r2SCAN+D4 gives CdI2-type GeI2 in P-3m1 (no spin) a mean atomic volume of 36 Å³/atom. As measured, GeI2 (P-6m2) has a volume of 32.94 Å³/atom (diffraction).
GGA-PBE gives C2 Si1 V1 Zr6 in Fm-3m a mean atomic volume of 18 Å³/atom.
PBE0 predicts that F6 In1 K1 Rb2 in Fm-3m has a mean atomic volume of 19 Å³/atom. Experimentally, it has a volume of 18.78 Å³/atom (298 K, diffraction).
GGA-PBE gives B6 Ni1 Sc2 in P4/mbm (spin-paired calculation) a mean atomic volume of 10 Å³/atom.